{"formula": "CaMg2N2", "sg": "P-3m1", "case": "-2.25% uniaxial strain along [0001]", "xc": "DD-RSH-CAM", "theoretical band gap [eV]": 3.67, "experimental value": "unstrained CaMg2N2 (trigonal P-3m1): band gap = 3.2 eV (powder, 300 K, diffuse reflectance)"}
{"formula": "ordered AlP0.5Sb0.5", "sg": "Pmc21", "xc": "DD-RSH-CAM", "theoretical band gap [eV]": 1.39}
{"formula": "CuGaC4PN3", "sg": "R3m", "xc": "HSE", "theoretical band gap [eV]": 4.42}
{"formula": "Pd6InSn intermetallic", "sg": "Fm-3m", "xc": "WC", "theoretical band gap [eV]": 0.00}
{"formula": "α-PbO2-type germania", "sg": "Pbcn", "xc": "SG4", "theoretical band gap [eV]": 1.95, "experimental value": "GeO2 (rutile, P42/mnm): band gap = 4.68 eV"}
{"formula": "ordered PbGe3.5Si1.5", "sg": "P3m1", "xc": "HISS", "theoretical band gap [eV]": 0.00}
{"formula": "bismuth(III) telluride (Bi2Te3)", "sg": "R3m", "xc": "optB88-vdW", "theoretical band gap [eV]": 0.16, "experimental value": "Bi2Te3 (tellurobismuthite, R-3m): band gap = 0.15 eV"}
{"formula": "NbCuAuAgTe4", "sg": "P222", "xc": "HISS", "theoretical band gap [eV]": 1.60}
{"formula": "In2Al2Te3S3", "sg": "Cm", "xc": "DD-RSH-CAM", "theoretical band gap [eV]": 1.20}
{"formula": "GaLiSSe", "sg": "I212121", "case": "-2% equibiaxial strain in (010)", "xc": "r²SCANh", "theoretical band gap [eV]": 3.85}
{"formula": "Cu3Au-type Ir3Ti", "case": "-1% equibiaxial strain in (001)", "xc": "HSE", "theoretical band gap [eV]": 0.00}
{"formula": "ordered Zn0.5Cd0.5Se", "sg": "Cmmm", "xc": "vdW-DF3-opt2", "theoretical band gap [eV]": 0.81, "experimental value": "Zn0.5Cd0.5Se (alloy, F-43m): band gap = 2.1 eV (experimental value quoted from Adachi's 2009 compilation)"}
{"formula": "CsBrI2", "sg": "R-3m", "xc": "GW (G0W0 from r²SCAN)", "theoretical band gap [eV]": 3.58}
{"formula": "V3Al intermetallic", "sg": "Cmmm", "xc": "HSE", "theoretical band gap [eV]": 0.00, "experimental value": "V3Al (A15, Pm-3n): band gap = 0 eV (a metal, no gap)"}
{"formula": "Ga3InTe3Se", "sg": "P3m1", "case": "+0.75% equibiaxial strain in (0001)", "xc": "DFT-LDA", "remark": "doubtful: the gap is so narrow that the bands may be crossed or inverted", "theoretical band gap [eV]": 0.09}
{"formula": "rubidium fluoride (RbF2)", "sg": "I4/mmm", "case": "+3% [100] uniaxial strain, lateral dimensions fixed", "xc": "GGA-PBEsol", "theoretical band gap [eV]": 0.00}
{"formula": "Ta2WIr", "sg": "Fm-3m", "xc": "LDA (VWN)", "theoretical band gap [eV]": 0.00}
{"formula": "CaNaBN2", "sg": "I-4m2", "xc": "HSE", "theoretical band gap [eV]": 3.01}
{"formula": "zirconium vanadium copper nitride (ZrV2CuN)", "sg": "P4/mmm", "xc": "HSE", "theoretical band gap [eV]": 0.00}
{"formula": "Bi3SbO2Te4", "sg": "Cm", "xc": "HISS+SOC", "theoretical band gap [eV]": 0.27}
{"formula": "Ag2Ba2SO3", "sg": "Fmmm", "xc": "HSEsol", "theoretical band gap [eV]": 0.00}
{"formula": "half-Heusler IrHfAs", "sg": "F-43m", "xc": "HSE", "theoretical band gap [eV]": 0.24}
{"formula": "Ca4Pd4MgZn", "sg": "C2/m", "xc": "DFT-LDA", "theoretical band gap [eV]": 0.00}
{"formula": "vanadium copper sulfide (V2CuS4)", "sg": "Imm2", "xc": "r²SCAN", "theoretical band gap [eV]": 0.00, "experimental value": "V2CuS4 (spinel, Fd-3m): band gap = 0 eV (a metal, no gap)"}
{"formula": "AlGaTe2Se", "sg": "Cm", "xc": "DFT-LDA", "theoretical band gap [eV]": 0.00}
{"formula": "AgGaTe2", "sg": "I-42d", "case": "+1.5% biaxial strain in the (110) plane", "xc": "DD-r²SCANH", "theoretical band gap [eV]": 1.20, "experimental value": "unstrained AgGaTe2 (I-42d): band gap = 1.36 eV"}
{"formula": "FeBe3", "sg": "P4/mmm", "xc": "HSE", "remark": "not the ground state; doubtful: it relaxed to a cell whose proportions differ from the given one's by over 8%", "theoretical band gap [eV]": 0.00}
{"formula": "VAl2 intermetallic", "sg": "Cmmm", "case": "lattice fixed to that of TiAl2", "xc": "HSE12s", "theoretical band gap [eV]": 0.00}
{"formula": "Al4NP3", "sg": "Amm2", "xc": "DFT-LDA", "theoretical band gap [eV]": 0.00}
{"formula": "magnesium cadmium sulfide (MgCd2S3)", "sg": "P-3m1", "case": "-1% equibiaxial strain in (0001)", "xc": "HSE", "theoretical band gap [eV]": 1.87}
{"formula": "WTaS2Te2", "sg": "P3m1", "xc": "HSE", "theoretical band gap [eV]": 0.00}
{"formula": "Ru2CaGeP", "sg": "I4mm", "xc": "HSE", "theoretical band gap [eV]": 0.00}